Calculated properties

1. half-Heusler HfCoBi (space group F-43m): LDA (VWN) calculated minimum direct band gap 1.238 eV
2. 6H-SiC (space group P63mc): PET-OMat-S (machine-learned potential) V/N 10.5 Å3/atom [observed: volume = 10.36 Å³/atom (6-layer polytype, diffraction)]